Benchmark for high-temperature cubic KClO4

Volume. Experiment gives 17.37 Å³/atom (diffraction). Calculations give 17.29 Å³/atom with r2SCAN meta-GGA and 16.65 Å³/atom with r2SCAN+rVV10.

Density. Experiment gives 2.177 g/cm³ (cubic, 613 K, X-ray density, X-ray powder diffraction). Calculations give 2.22 g/cm³ with r2SCAN meta-GGA and 2.3 g/cm³ with r2SCAN+rVV10.